How well do first-principles methods describe K2RhF6 (P-3m1)?

### Lattice constant a
| source | value | notes |
|---|---|---|
| r²SCAN | 5.716 Å | calculated |
| GGA-PBEsol | 5.713 Å | calculated |
| lab | 5.74 Å | - |

### Lattice constant c
| source | value | notes |
|---|---|---|
| GGA-PBEsol | 4.648 Å | calculated |
| r²SCAN | 4.61 Å | calculated |
| lab | 4.65 Å | - |